At the DFT-PBEsol level, AlGaInO6Sc [R3] shows a conduction-band effective mass of 0.34 m_e. At the EAM (force field) level, CoNiPt [I4mm] shows an elastic stiffness coefficient c44 of 92.60 GPa, a νH of 0.366, a polycrystalline longitudinal sound velocity of 4.313 km s⁻¹, a vt (polycrystal) of 1.980 km s⁻¹ and a Debye temperature derived from elastic moduli of 290.0 K. At the PET-OMAD-S (machine-learned potential) level, GaAl3O6 [R-3] (+1% uniaxial strain along [11-20]) shows a strain energy of 0.976 meV/atom and a uniaxial stress (+ tensile, − compressive) of 3.551 GPa. According to DFT-PBE, a free-standing 2D crystal of BeCSeSi (remark: doubtful) has an ionization potential (IP) of 5.1 eV. At the PET-OMAD-S (machine-learned potential) level, ZrWO5 [I4mm] (at 6 GPa) shows a cell volume per atom of 19 Å³/atom. According to PBE+D3(BJ), Cs3CuO [P63/mmc] (+0.5% uniaxial strain along [1-100]) has a calculated VBM–CBM gap of 1.4 eV. According to DFT-PBE, gamma-magnesium orthosilicate has a cell volume per atom of 10 Å³/atom. Experimentally, Mg2SiO4 (Fd-3m) has a volume of 9.36 Å³/atom (diffraction). At the Stillinger-Weber (force field) level, Cd3Zn2S3Se2 [Cm] shows a lowest q = 0 optical phonon frequency ν_opt (minus sign if imaginary) of 86.83 cm^-1. At the SevenNet-l3i5 (machine-learned potential) level, GaInSb2 [P3m1] shows a Hill-averaged shear modulus GH of 14.46 GPa, a VRH-averaged elastic modulus E of 38.04 GPa, an elastic stiffness coefficient c11 of 56.55 GPa, an elastic stiffness coefficient c12 of 26.85 GPa, an elastic stiffness coefficient c13 of 20.81 GPa and an elastic stiffness coefficient c33 of 58.27 GPa. At the rev-vdW-DF2 level, Ge8SSe7 [Pm] (+1.2% shear, axes [010] and [100]) (remark: doubtful) shows a mh* (harmonic average over directions) of 0.387 m_e. According to DFT-r2SCAN, titanium dioxide [Pca2_1] (lattice fixed to that of HfO2) has a calculated minimum direct band gap of 2.264 eV. In experiments on unstrained TiO2 (anatase, I41/amd), the smallest direct gap is 3.5 eV. At the MACE-MPA-0 (machine-learned potential) level, TiTaCo6 [P4/mmm] shows a Hill-averaged shear modulus GH of 97.41 GPa, a VRH-averaged elastic modulus E of 253.2 GPa, an elastic stiffness coefficient c11 of 298.3 GPa, an elastic stiffness coefficient c12 of 162.8 GPa, an elastic stiffness coefficient c13 of 178.3 GPa and an elastic stiffness coefficient c33 of 263.7 GPa. At the PET-OMAD-S (machine-learned potential) level, BiIn3O6 [R3] (uniaxial strain ∥ [11-20]: +3%) shows a strain energy of 5.576 meV/atom and a uniaxial stress (+ tensile, − compressive) of 4.520 GPa. According to DFT-PBEsol, a free-standing 2D crystal of MoS4Sn (both in-plane lattice constants changed by +2%) has a density of electronic states g(E) within roughly 0.2 eV on either side of the Fermi level of 0.437 states/eV per atom, a strain energy of 8.691 meV/atom and an average in-plane stress (tensile positive) of 1.750 N/m. According to DFT-PBE, CoFeMn [I4mm] (+3.38% shear, axes [100] and [001]) (remark: doubtful) has a mean nearest-neighbour (NN) spacing of 2.449 angstrom, a minimum distance from Fe to its nearest neighbors of 2.464 angstrom and a largest Fe–ligand distance in the first coordination shell of 2.546 angstrom. At the MACE-MPA-0 (machine-learned potential) level, SiSn [Imm2] shows a Debye temperature derived from elastic moduli of 226.6 K. At the DFT-PBEsol level, InGaAlP3 [Cm] (-1.6% biaxial strain in the (100) plane) shows a cell volume per atom of 21 Å³/atom. At the DFT-PBEsol level, Ga2In3P5 [R3m] (-1.5% equibiaxial strain in (0001)) shows an out-of-plane strain ε⊥ for the (0001) orientation of 0.820 %. According to vdW-DF-C09, rutile magnesium fluoride [P4_2/mnm] (uniaxial strain ∥ [110]: +1.6%) has a mh* (harmonic average over directions) of 3.073 m_e, a strain energy of 1.661 meV/atom and a uniaxial stress (+ tensile, − compressive) of 2.901 GPa. At the DFT-PBEsol level, ε-tantalum nitride [P-62m] shows a unit-cell edge length a of 5.183 angstrom, a lattice constant c of 2.899 angstrom, a density of 14.40 g/cm3, a mean nearest-neighbour (NN) spacing of 2.078 angstrom, a minimum distance from N to its nearest neighbors of 2.039 angstrom and a largest N–ligand distance in the first coordination shell of 2.155 angstrom. Measurements on TaN (P-62m) find a = 5.185, c = 2.908 Å (ε, hexagonal, powder, Debye-Scherrer X-ray diffraction) and a density of 14.36 g/cm³ (hexagonal, theoretical (X-ray) density). According to DFT-PBE, LiCrRu2 [Fm-3m] has a calculated VBM–CBM gap of 0.0 eV. According to DFT-PBEsol, Cu2CdSnO4 [P312] has a unit-cell edge length a of 5.750 angstrom, a lattice constant c of 11.59 angstrom, a density of 6.340 g/cm3, a mean nearest-neighbour (NN) spacing of 1.907 angstrom, a minimum distance from O to its nearest neighbors of 1.787 angstrom and a largest O–ligand distance in the first coordination shell of 1.849 angstrom. At the DFT-PBEsol level, ReRu [Pm-3m] shows a density of 16.77 g/cm3, a mean nearest-neighbour (NN) spacing of 2.644 angstrom, a unit-cell edge length a of 3.053 angstrom and a minimum distance from Ru to any other atom of 2.644 angstrom. According to DFT (LDA), titanium phosphide [Fm-3m] (NaCl-type starting structure) has a cell volume per atom of 15 Å³/atom.